Computed values

At the PW91 level, MgGeN2 (R-3m, No. 166) (+3% isotropic strain within the (0001) plane) shows a volume per atom of 10 Å^3/atom.

At the DFT-r2SCAN level, V3N (P6_322, No. 182) shows a volume per atom of 11 Å^3/atom.

At the PET-OMAD-S (machine-learned potential) level, ScAu4 (I4/m, No. 87) shows a volume per atom of 17 Å^3/atom.

At the DFT (LDA) level, B4Sb3P (P-43m, No. 215) shows a volume per atom of 16 Å^3/atom.

According to SevenNet-0 (machine-learned potential), CoNi3Al4 (Im-3m, No. 229) has a volume per atom of 12 Å^3/atom.

At the DFT-PBEsol level, SiSn (P-6m2) (+1.5% biaxial strain in the (0001) plane) shows a volume per atom of 27 Å^3/atom.

According to DFT-PBEsol, TiNi2Sn (Fm-3m) has a volume per atom of 14 Å^3/atom. Experiment gives TiNi2Sn (Fm-3m) a volume of 14.11 Å³/atom (diffraction).

According to MACE-MPA-0 (machine-learned potential), CaGe2 (I4/mmm, No. 139) has a volume per atom of 25 Å^3/atom.

According to PET-OMAD-S (machine-learned potential), GeC (R-3m, No. 166) (uniaxial strain ∥ [0001]: -1.2%) has a volume per atom of 12 Å^3/atom.

At the DFT-PBEsol level, hcp Mg (P6_3/mmc, No. 194) shows a volume per atom of 23 Å^3/atom. In experiments on Mg (P63/mmc), the volume is 23.79 Å³/atom (diffraction).

According to PET-OMAD-S (machine-learned potential), 3R-CuAlO2 (P = 8 GPa) has a volume per atom of 10 Å^3/atom. Experimentally, CuAlO2 (R-3m) at ambient pressure has a volume of 10.04 Å³/atom (diffraction).

According to DFT-PBEsol, rock-salt SrSe has a volume per atom of 30 Å^3/atom. In experiments on SrSe (Fm-3m), the volume is 30.23 Å³/atom (diffraction).

At the DFT-r2SCAN level, bcc W shows a volume per atom of 16 Å^3/atom. In experiments on it, the volume is 15.85 Å³/atom (298 K, diffraction).

At the DFT-PBEsol level, LiAg2Al (Fm-3m) shows a volume per atom of 15 Å^3/atom. When it is measured, the volume is 15.74 Å³/atom (diffraction).

At the PET-OMAD-S (machine-learned potential) level, ordered In0.75Al0.25As (P-4m2, No. 115) shows a volume per atom of 27 Å^3/atom.

According to DFT (LDA), B1 HfN (P = 20 GPa) has a volume per atom of 11 Å^3/atom. As measured, HfN (Fm-3m) at ambient pressure has a volume of 11.53 Å³/atom (diffraction).

At the DFT-PBEsol level, ordered ZnTe0.5Se0.5 (P-4m2, No. 115) shows a volume per atom of 25 Å^3/atom.

At the DFT-PBE level, hcp La (P63/mmc) (at 4 GPa) shows a volume per atom of 33 Å^3/atom. In experiments on La (Fm-3m) at ambient pressure, the volume is 37.13 Å³/atom (diffraction).

At the DFT-PBEsol level, TiTaNb2 (Fm-3m, No. 225) shows a volume per atom of 17 Å^3/atom.

According to PET-OMAD-S (machine-learned potential), ordered Mg0.25Zn0.75F2 (Immm, No. 71) has a volume per atom of 11 Å^3/atom.

At the BLYP level, rock-salt YSb shows a volume per atom of 32 Å^3/atom. Experiment gives it a volume of 29.28 Å³/atom (diffraction).

At the DFT-PBEsol level, cubic perovskite CsHgF3 (P = 5 GPa) shows a volume per atom of 18 Å^3/atom. When CsHgF3 (Pm-3m) at ambient pressure is measured, the volume is 19.09 Å³/atom (diffraction).

At the DFT-r2SCAN level, zinc-blende AlAs (F-43m) (-1% uniaxial strain along [001]) shows a volume per atom of 23 Å^3/atom. When unstrained AlAs (F-43m) is measured, the volume is 22.67 Å³/atom (diffraction).

According to bond-order (force field), cubic ZnTe has a volume per atom of 27 Å^3/atom. Experimentally, it has a volume of 28.22 Å³/atom (diffraction).

According to EAM (force field), TaNi2 (I4/mmm) (remark: doubtful: it relaxed to a cell whose proportions differ from the given one's by over 8%) has a volume per atom of 13 Å^3/atom. Experiment gives it a volume of 13.11 Å³/atom (diffraction).

At the PET-MAD-S 1.6+D3(BJ) (machine-learned potential) level, half-Heusler LiZnAs (F-43m, No. 216) (P = 4 GPa) shows a volume per atom of 16 Å^3/atom.

At the PET-OMat-S (machine-learned potential) level, zinc-blende CdTe (F-43m, No. 216) (P = 4.5 GPa) shows a volume per atom of 33 Å^3/atom. Experimentally, CdTe (F-43m) at ambient pressure has a volume of 34.01 Å³/atom (diffraction).

At the DFT-PBE level, AlB2-type ScB2 (P6/mmm, No. 191) (P = 1.5 GPa) shows a volume per atom of 10 Å^3/atom. In experiments on ScB2 (P6/mmm) at ambient pressure, the volume is 10.08 Å³/atom (diffraction).

At the PET-MAD-S 1.6 (machine-learned potential) level, zinc-blende GaSb (P = 2 GPa) shows a volume per atom of 28 Å^3/atom.

According to DFT-r2SCAN, NbTiMo2 (Cmmm, No. 65) has a volume per atom of 16 Å^3/atom.

According to DFT-PBE, L10 PtZn (P4/mmm) has a volume per atom of 15 Å^3/atom. As measured, PtZn (P4/mmm) has a volume of 14.40 Å³/atom (diffraction).

At the DFT-PBEsol level, B3 AlSb shows a volume per atom of 29 Å^3/atom. In the lab, it shows a volume of 28.86 Å³/atom (diffraction).